First-principles data

1. 3R-MoS₂ [R3m], under +3% shear between [11̄00] and [0001]: rev-vdW-DF2 computed lowest direct band-gap energy E_dir 1.717 eV
2. Ga₄N₂PAs [P3m1], P3m1 atomic arrangement with 30% mixed pairs: optB88-vdW density of states within about 0.4 eV of the Fermi energy 0.077 states/eV per atom
3. K₃InH₂F₄ [C2/m]: HSE06 volume per atom 18.4 Å³/atom
4. UNi2P2 [I4/mmm], +2.25% uniaxial strain along [110], other dimensions held: HSE06 density of states within about 0.2 eV of the Fermi energy 0.305 states/eV per atom, spin polarization P close to the Fermi level 16.57 %, max. atomic spin moment ms 2.072 Bohr magnetons
5. Cu₅FCl₄ [I4/mmm]: GFN1-xTB (tight binding) compression modulus 71 GPa
6. Mg2V2O7 [P-1], -0.5% uniaxial strain along [010]: HSE06 volume per atom 12.1 Å³/atom [expt.: unstrained Mg2V2O7 (P-1): volume 12.13 Å³/atom (diffraction)]
7. Mn₂IrRh₂PtAl₂ [P4̄m2], P4̄m2 atomic arrangement with 67% mixed pairs: r²SCAN volume per atom 13.8 Å³/atom
8. MgLu₂B₆ [P6₃/mmc]: PBEsol density of states within about 0.4 eV of the Fermi energy 0.277 states/eV per atom, G_Hill 156.5 GPa, VRH Young's modulus 361.2 GPa, highest phonon frequency at q = 0 for the cell used in the calculation 700.4 cm⁻¹, energy per atom referenced to the P6/mmm-ordered phase with 67% unlike pairs 20.66 meV/atom, Hill-averaged Poisson ratio 0.154
9. InPS [C2/m]: rev-vdW-DF2 formation enthalpy -0.28 eV per atom
10. Al₅Sb₃Se₃ [Pmm2], [010] axis strained by +2.4%, remaining dimensions unchanged: HSE06 computed band gap 1.46 eV
11. Zn₂SSe [I4₁/amd]: PBEsol density of states within about 0.2 eV of the Fermi energy 0.300 states/eV per atom
12. HfVSeTe3 [Pm], on the lattice of HfNbSeTe3: r2SCAN+rVV10 compression modulus 27 GPa
13. C₆H₁₀O₆ [C2], at 6 GPa: GW (G0W0 from HSE06) computed lowest direct band-gap energy E_dir 7.895 eV
14. ZrTe₂, freestanding sheet: r²SCAN density of states within about 0.2 eV of the Fermi energy 0.235 states/eV per atom, mean 2D Young's modulus 47.14 N/m
15. Mg2CdY3Cu3 [Amm2], -0.75% biaxial strain in the (001) plane: r2SCAN+D3(BJ)-ATM volume per atom 20.6 Å³/atom
16. C5H5ClIAs [P21/m]: LDA conduction-band effective mass 1.68 m_0